DFT results

- rhombohedral Mg₂Sn₅S₅Se₂ [#160], biaxially strained by -2.4% in the (101̄0) plane: HISS density of states within about 0.4 eV of the Fermi energy 0.030 states/eV per atom
- trigonal Hf₄MoSe₅Te₅ [#156]: r2SCAN+rVV10 density of states within about 0.4 eV of the Fermi energy 0.334 states/eV per atom
- SbSe2 [Pa-3]: TASK density of states within about 0.4 eV of the Fermi energy 0.726 states/eV per atom
- hexagonal TaAg₃Al₂ [#194], constrained to the TaCu₃Al₂ lattice: SOGGA11 density of states within about 0.4 eV of the Fermi energy 0.403 states/eV per atom
- Au2CdGeTe4 [Pmm2]: vdW-DF2 density of states within about 0.4 eV of the Fermi energy 0.366 states/eV per atom
- triclinic Mg₃Zr₂TaZn₃Sn₃ [#2], ordered, space group P1̄, 44% unlike pairs: GAM density of states within about 0.4 eV of the Fermi energy 0.450 states/eV per atom
- Pd2B [Pnnm], at 4 GPa: r2SCAN-L density of states within about 0.4 eV of the Fermi energy 0.262 states/eV per atom
- monoclinic Lu₆Se₅ [#12], biaxially strained by -0.8% in the (001) plane: r2SCAN+D3(BJ)-ATM density of states within about 0.4 eV of the Fermi energy 0.519 states/eV per atom
- Nb3Ti4Ge4 [Immm], on the lattice of Nb3Co4Ge4: GGA-PBEsol density of states within about 0.4 eV of the Fermi energy 0.626 states/eV per atom
- triclinic Co₉AgCu₂ [#2], biaxially strained by -1% in the (001) plane: GGA-PBEsol density of states within about 0.4 eV of the Fermi energy 1.181 states/eV per atom, spin polarisation of the electronic states near the Fermi level -72.03 %, highest spin moment of any atom 1.715 μ_B, strain energy per atom 1.932 meV atom⁻¹, average in-plane stress (σ_xx + σ_yy)/2 (tensile > 0) -2.876 GPa
- orthorhombic YLu₂Sc₃Pd₆ [#71], uniaxial ε_[001] = +1%, ε_⊥ = 0: HSE density of states within about 0.4 eV of the Fermi energy 0.506 states/eV per atom, strain energy per atom 0.948 meV atom⁻¹, uniaxial tensile stress (negative in compression) 1.500 GPa
- tetragonal ScCu₄Sb₂ [#136]: GGA-PBEsol density of states within about 0.4 eV of the Fermi energy 0.368 states/eV per atom
- trigonal W₂Re₂S₅Te₃ [#156], biaxially strained by +2% in the (0001) plane: SCAN+rVV10 density of states within about 0.4 eV of the Fermi energy 0.374 states/eV per atom, strain energy per atom 9.745 meV atom⁻¹, average in-plane stress (σ_xx + σ_yy)/2 (tensile > 0) 3.824 GPa
- tetragonal Zr₃TiPt₄Pd₈ [#139]: r2SCAN+SOC density of states within about 0.4 eV of the Fermi energy 0.506 states/eV per atom
- monoclinic Ta₅Au₇ [#12]: r²SCAN density of states within about 0.4 eV of the Fermi energy 0.647 states/eV per atom
- tetragonal USb₂ [#129]: PBEsol+SOC density of states within about 0.4 eV of the Fermi energy 1.640 states/eV per atom, highest spin moment of any atom 1.412 μ_B, max. abs. orbital moment on a single atom 2.453 μ_B [lab value: ordered moment 1.9 μB (single crystal, for U, elastic neutron scattering)]
- ScNbN2 [P-6m2]: TASK density of states within about 0.4 eV of the Fermi energy 0.167 states/eV per atom
- monoclinic VAg₅ [#10], pressurized to 6 GPa: SOGGA density of states within about 0.4 eV of the Fermi energy 0.630 states/eV per atom, highest spin moment of any atom 2.485 μ_B
- GaBNSb [P3m1]: r2SCAN+rVV10 density of states within about 0.4 eV of the Fermi energy 0.137 states/eV per atom
- monoclinic ZrSn₃TeS₇ [#6]: LDA density of states within about 0.4 eV of the Fermi energy 0.133 states/eV per atom
- triclinic C₁₀H₈Cl₂AgI₂N₂ [#2], biaxially strained by -2.4% in the (001) plane: r2SCAN+D3(BJ)-ATM density of states within about 0.4 eV of the Fermi energy 0.109 states/eV per atom, strain energy per atom 1.256 meV atom⁻¹, average in-plane stress (σ_xx + σ_yy)/2 (tensile > 0) -0.664 GPa
- trigonal NbCrMo₂C₂N₂ [#164], uniaxial strain ∥ [112̄0]: -1.5%: r²SCAN density of states within about 0.4 eV of the Fermi energy 0.371 states/eV per atom, strain energy per atom 3.322 meV atom⁻¹, uniaxial tensile stress (negative in compression) -7.162 GPa
- tetragonal RhIn₂ [#140]: r²SCAN density of states within about 0.4 eV of the Fermi energy 0.473 states/eV per atom, G_VRH 44.02 GPa, E_VRH 97.80 GPa, second-order elastic constant C11 96.30 GPa, second-order elastic constant C12 47.18 GPa, second-order elastic constant C13 -0.69 GPa
- orthorhombic MnAl₆ [#63], uniaxial ε_[010] = -2.4%, ε_⊥ = 0: GGA-PBEsol density of states within about 0.4 eV of the Fermi energy 0.319 states/eV per atom, strain energy per atom 5.969 meV atom⁻¹, uniaxial tensile stress (negative in compression) -5.484 GPa
- Pt9AuSn2 [P4/mmm], +1% biaxial strain in the (001) plane: GGA-PBEsol density of states within about 0.4 eV of the Fermi energy 0.802 states/eV per atom, average in-plane stress (σ_xx + σ_yy)/2 (tensile > 0) 1.799 GPa
- trigonal GePb₈C₃ [#156], (0001) biaxial strain, ε_∥ = +1%, ε_⊥ = 0: r2SCAN+rVV10 density of states within about 0.4 eV of the Fermi energy 0.400 states/eV per atom, strain energy per atom 1.364 meV atom⁻¹, average in-plane stress (σ_xx + σ_yy)/2 (tensile > 0) 1.071 GPa
- rhombohedral NpNi₂ [#166]: PBEsol+SOC density of states within about 0.4 eV of the Fermi energy 1.912 states/eV per atom, highest spin moment of any atom 2.830 μ_B, max. abs. orbital moment on a single atom 2.019 μ_B
- MgZnCu2N [P4/mmm]: LDA density of states within about 0.4 eV of the Fermi energy 0.340 states/eV per atom
- L12 FePd3 [Pm-3m], spins alternating (001) planes: r²SCAN density of states within about 0.4 eV of the Fermi energy 0.869 states/eV per atom, highest spin moment of any atom 3.563 μ_B, total energy with respect to the ferromagnetically initialised solution 84.32 meV per Fe atom [lab value: FePd3 (Pm-3m): ordered moment 3 μB (for Fe, neutron diffraction)]
- orthorhombic RhSn₂ [#62]: GGA-PBEsol density of states within about 0.4 eV of the Fermi energy 0.470 states/eV per atom
- hexagonal Sc₆CuTeSe [#189]: r2SCAN+SOC density of states within about 0.4 eV of the Fermi energy 1.011 states/eV per atom, relative energy E_rel (reference: P6̄ ordering) 1.874 meV atom⁻¹
- orthorhombic TiIrSi [#62], uniaxial strain ∥ [001]: -1%: MGGAC density of states within about 0.4 eV of the Fermi energy 0.589 states/eV per atom